Simulation summary

At the PBEsol level, a HfFeGe(10-10) slab in P-62m, no. 189 (5.6 Å film) (remark: doubtful) shows a magnetic moment per atom of 0.38 μ_B/atom.
According to PBE, an Al-on-Ge substitution in ZrTiGe2O8 in Immm, no. 71 (1 in 6) (remark: doubtful) has a substitution energy E_sub of -1.92 eV.
According to PBEsol, a Nb-on-Ti substitution (site 1 of 2) in HfTi3O8 in P2/m, no. 10 (1 in 6) (remark: doubtful: the moment doesn't fit the electron count, so bands are partly filled on this k-mesh) has a total magnetization of the cell of 0.527 μB and a maximum site-projected spin moment of 0.123 μB.
At the PBE level, Cs2BrCl in Fm-3m, no. 225 shows an E_form of -1.89 eV per atom.
At the r²SCAN level, Si2GeC in P63mc shows a DOS within ~0.4 eV of E_F of 0.142 states/eV per atom and a mixing energy relative to SiC and SiGe in the P63mc structure of 514.4 meV per atom.
According to PBEsol, a Si-on-P substitution (next to 4 Ga) in Ga3AlP4 in P-4m2, no. 115 (1 in 16) has a substitution energy E_sub of 1.74 eV.
At the RPBE level, a LaCuOSe(100) slab in P4/nmm, no. 129 (6.0 Å film) shows a calculated energy gap of 1.15 eV. When bulk LaCuOSe (P4/nmm) is measured, the band gap is 2.82 eV.
At the SevenNet-l3i5 (machine-learned potential) level, ZnSiN2 in R3m, no. 160 shows an elastic stiffness constant C44 of 69.44 GPa.